{"formula": "Ba2Zn7F18", "sg": "P-1", "expt.": "volume 12.68 Å³/atom (diffraction)", "xc": "r²SCAN", "mean atomic volume [A^3/atom]": 12.6}
{"formula": "Zn4(P2S6)3", "sg": "C2/m", "case": "at 300 K", "xc": "r2SCAN+rVV10", "κ_L ∥ a (within one 100 nm grain) [W/m·K]": 1.0, "single-grain lattice thermal conductivity κ_l (b axis, 100 nm grain) [W/m·K]": 1.6, "c-axis lattice thermal conductivity of a single 100 nm grain [W/m·K]": 0.64}
{"formula": "Ho(SeO3)F", "sg": "P21/c", "xc": "r²SCAN", "u_rms(O) along a at 298 K [Å]": 0.081, "b-axis RMS displacement of O at 298 K [Å]": 0.098, "rms thermal displacement of O atoms parallel to c at 298 K [Å]": 0.108, "u_rms(F) along a at 298 K [Å]": 0.134, "b-axis RMS displacement of F at 298 K [Å]": 0.089, "rms thermal displacement of F atoms parallel to c at 298 K [Å]": 0.081}
{"formula": "ZnIn2SeS3", "sg": "P1", "xc": "r2SCAN+rVV10", "calculated direct gap E_g^dir [eV]": 1.81}